HSE06 hybrid DFT gives ZrTaFe2 (P4/mmm) (remark: doubtful; without LO-TO splitting) an ω_max(Γ) of 199 cm-1.
In experiments on unstrained ZnTe (F-43m), the highest zone-centre phonon is 176.8 cm⁻¹ (inelastic neutron scattering at room temperature). DFT (PBEsol) gives ZnTe (F-43m) (+3% shear strain between [001] and [110]) (remark: without LO-TO splitting) an ω_max(Γ) of 184 cm-1.
DFT (PBEsol) gives Al4PAs3 (Amm2) (at 4 GPa) (remark: without LO-TO splitting) an ω_max(Γ) of 428 cm-1.
PET-OMat-S (machine-learned potential) gives Ba2ZnCd (P4/mmm) (remark: without LO-TO splitting) an ω_max(Γ) of 89 cm-1.
PET-OMat-S (machine-learned potential) predicts that Lu3AsS2 (P-3m1) (remark: without LO-TO splitting) has an ω_max(Γ) of 284 cm-1.
DFT (PBEsol) gives NbPd2 (I4/mmm) (remark: without LO-TO splitting) an ω_max(Γ) of 206 cm-1.
PET-OMat-S (machine-learned potential) gives InGaNBi (Pmn21) (lattice fixed to that of InGaNSb) (remark: without LO-TO splitting) an ω_max(Γ) of 524 cm-1.
r2SCAN meta-GGA predicts that MnP-type palladium monosilicide (Pnma) (-3.6% [001] uniaxial strain, lateral dimensions fixed) (remark: without LO-TO splitting) has an ω_max(Γ) of 399 cm-1.
N12 gives Ta2RuAl3 (R-3m) (remark: without LO-TO splitting) an ω_max(Γ) of 596 cm-1.
r2SCAN meta-GGA predicts that Heusler FeCo2Ge (remark: without LO-TO splitting) has an ω_max(Γ) of 252 cm-1.
HSE06 hybrid DFT gives Ta2W2Mo (C2/m) (remark: without LO-TO splitting) an ω_max(Γ) of 231 cm-1.
r2SCAN meta-GGA gives Ba5P4 (Cmce) (-1.5% (001) biaxial strain) (remark: without LO-TO splitting) an ω_max(Γ) of 368 cm-1.
DFT (PBEsol) gives NiPtB2 (I-4m2) (at 4.5 GPa) (remark: without LO-TO splitting) an ω_max(Γ) of 987 cm-1.
DFT (PBEsol) gives AlGaP2O8 (Cm) (lattice fixed to that of AlGaV2O8) (remark: without LO-TO splitting) an ω_max(Γ) of 1128 cm-1.
MACE-MPA-0 (machine-learned potential) predicts that GaAl3P3As (Pm) (remark: without LO-TO splitting) has an ω_max(Γ) of 398 cm-1.
HSE06 hybrid DFT predicts that BaRuIrGe2 (I-4m2) (remark: without LO-TO splitting) has an ω_max(Γ) of 276 cm-1.
r2SCAN+rVV10 predicts that In2BaCl2Br2 (C2/m) (lattice fixed to that of In2PbCl2Br2) (remark: doubtful: it relaxed to a cell whose proportions differ from the given one's by over 8%; without LO-TO splitting) has an ω_max(Γ) of 194 cm-1.
HSE06 hybrid DFT gives CoIrSi4 (R-3m) (remark: without LO-TO splitting) an ω_max(Γ) of 368 cm-1.
r2SCAN meta-GGA predicts that Os6AlSi (P4/mmm) (remark: without LO-TO splitting) has an ω_max(Γ) of 299 cm-1.
DFT (PBEsol) predicts that Pb7Se6Te (R3m) (remark: without LO-TO splitting) has an ω_max(Γ) of 167 cm-1.
DFT (PBEsol) gives RbTlPdF3Br (Pm) (remark: without LO-TO splitting) an ω_max(Γ) of 504 cm-1.
HSE06 hybrid DFT gives Ca2PtGaO6 (R-3) (at 12 GPa) (remark: without LO-TO splitting) an ω_max(Γ) of 833 cm-1.
When unstrained BN (hexagonal, P63/mmc) is measured, the highest zone-centre phonon is 1370 cm⁻¹ (Lorentz oscillator parameters from literature infrared data). optPBE-vdW gives wurtzite boron nitride (shear strain of +1.12% between the [1-100] and [11-20] directions) (remark: without LO-TO splitting) an ω_max(Γ) of 1113 cm-1.
HSE06+D3(BJ) gives Au2BrI (P-421m) (at 1 GPa) (remark: without LO-TO splitting) an ω_max(Γ) of 244 cm-1.
HSE12s predicts that BaMgAg2V2O8 (P-3) (+2.25% [1-100] uniaxial strain) (remark: without LO-TO splitting) has an ω_max(Γ) of 939 cm-1.
r2SCAN meta-GGA predicts that B19 TiPt (+4.5% [001] uniaxial strain, lateral dimensions fixed) (remark: without LO-TO splitting) has an ω_max(Γ) of 241 cm-1.
r2SCAN+D3(BJ) gives CCl2F2 (Fdd2) (remark: without LO-TO splitting) an ω_max(Γ) of 1126 cm-1.
When unstrained HfO2 (P21/c) is measured, the highest zone-centre phonon is 773 cm⁻¹ (Raman scattering). DFT (PBEsol) gives HfO2 (hafnia) (Pca21) (-4.5% [001] uniaxial strain) (remark: without LO-TO splitting) an ω_max(Γ) of 746 cm-1.
PET-MAD-S 1.6+D3(BJ) (machine-learned potential) gives Ca2SiTe4 (I-42m) (remark: without LO-TO splitting) an ω_max(Γ) of 364 cm-1.
DFT (PBEsol) gives InGaAlN3 (P3m1) (at 10 GPa) (remark: without LO-TO splitting) an ω_max(Γ) of 791 cm-1.
HSE06 hybrid DFT predicts that La2AgIn3 (P3m1) (at 6 GPa) (remark: without LO-TO splitting) has an ω_max(Γ) of 178 cm-1.
DFT (PBEsol) gives hexagonal delafossite YCuO2 (remark: without LO-TO splitting) an ω_max(Γ) of 730 cm-1.